Calculated properties

Within PBE0@PBE, CdZnAlGa3O8 in #160 is found to have a calculated E_gap of 4.64 eV.

Within r2SCAN, SiGe5C4 in Cm is found to have a calculated E_gap of 0.00 eV.

The (001) surface of rock-salt scandium nitride in #225 (slab thickness = 6.8 Å) was studied in HSE06+D3(BJ), where its calculated E_gap equals 1.20 eV. When bulk ScN (Fm-3m) is measured, the band gap is 0.9 eV.

Hf3TaWC5 in Imm2 was studied in RPBE, where its calculated E_gap equals 0.00 eV.

Within HSEsol, SiGeO4 in #4 is found to have a calculated E_gap of 6.13 eV.

Within PBEsol, the (100) surface of CaIn in #139 (slab thickness = 3.6 Å) is found to have a calculated E_gap of 0.00 eV.

Within PBE, the (100) surface of La2Sb in #139 (slab thickness = 4.6 Å) is found to have a calculated E_gap of 0.00 eV. Experiment gives bulk La2Sb (I4/mmm) a band gap of 0 eV (a metal, no gap).

Within r2SCAN+rVV10, Li3PS4 in I-42m is found to have a calculated E_gap of 3.25 eV.

The (010) surface of Zr6CN5 in #65 (slab thickness = 6.9 Å) was studied in PBEsol, where its calculated E_gap equals 0.00 eV.

Within HSE06@PBE, the (100) surface of GeSi2N4 in P21/m (13.5 Å film) is found to have a calculated E_gap of 2.68 eV.

Within r2SCAN, PbSi2CGe2 in #8 is found to have a calculated E_gap of 0.00 eV.

The (100) surface of Ti2IrNiSi2 in #31 (slab thickness = 7.4 Å) was studied in PBEsol, where its calculated E_gap equals 0.00 eV.

CuAl4 in #71 was studied in PW91, where its calculated E_gap equals 0.00 eV.

Within PBEsol, zirconium silicate in #3 is found to have a calculated E_gap of 4.71 eV. When ZrSiO4 (I41/amd) is measured, the band gap is 7.1 eV (estimate from synchrotron-excited luminescence spectra).

Sc2TaNbO8 in #5 was studied in r2SCAN, where its calculated E_gap equals 3.80 eV.

Within HSE06@PBE, the (111) surface of fluorite-type barium chloride (slab thickness = 8.4 Å) is found to have a calculated E_gap of 6.61 eV.

A film with its surfaces parallel to the (010) planes of GaAl2As3 (film thickness ~12 Å, {110}-oriented with respect to the parent cubic axes, Sb in place of the outermost As) was studied in revPBE, where its calculated E_gap equals 0.67 eV.

The (100) surface of anatase hafnium oxide (slab thickness = 4.0 Å) was studied in PBE0@PBE, where its calculated E_gap equals 6.71 eV. Measurements on bulk HfO2 (phase not stated) find a band gap of 5.8 eV (approximate).

Within rev-vdW-DF2, TlAlBr4 in #2 is found to have a calculated E_gap of 2.47 eV.

Within r2SCAN, lanthanum tantalate in #13 is found to have a calculated E_gap of 4.44 eV.

Within r2SCAN, manganese molybdate in #13 (remark: not the ground state) is found to have a calculated E_gap of 0.00 eV.

Within HSE06@PBE, the (110) surface of zinc-blende AlAs in F-43m (10.1 Å film) is found to have a calculated E_gap of 1.44 eV. Experiment gives bulk AlAs (F-43m) a band gap of 2.16 eV.

ScAgP2S6 in #163 was studied in HSE06, where its calculated E_gap equals 2.91 eV.

Within PBEsol, CaMg4Y in #187 is found to have a calculated E_gap of 0.00 eV.

The (001) surface of Cd3SSe2 in Immm (17.7 Å film) was studied in PBEsol, where its calculated E_gap equals 0.00 eV.

The (100) surface of Al4N3F3 in C2 (12.2 Å film) was studied in PBE0@PBE, where its calculated E_gap equals 3.65 eV.

Within LDA, zirconium monogermanide in #225 is found to have a calculated E_gap of 0.00 eV. In experiments on ZrGe (Pnma), the band gap is 0 eV (metallic, no gap).

KMgZn3AsO3 in #38 was studied in WC, where its calculated E_gap equals 0.60 eV.

Within LDA, a film with its surfaces parallel to the (0001) planes of silicon nitride (thickness ≈ 7 Å, P substituted for the outermost N) is found to have a calculated E_gap of 1.40 eV.

Within HSE06@PBE, the (0001) surface of hexagonal germanium dioxide (slab thickness = 7.5 Å) is found to have a calculated E_gap of 4.75 eV. Experiment gives bulk GeO2 (hexagonal, quartz type, P3121) a band gap of 6.6 eV.

An atomically thin sheet of TlGaSeTe in #160 (layer number N = 1) was studied in HSEsol, where its calculated E_gap equals 1.89 eV.

The (111) surface of diamond cubic silicon (H-passivated thin film, t = 19.0 Å) was studied in HSE06, where its calculated E_gap equals 1.51 eV. As measured, bulk Si (diamond cubic, Fd-3m) has a band gap of 1.12 eV (300 K, absorptance spectroscopy with Tauc analysis).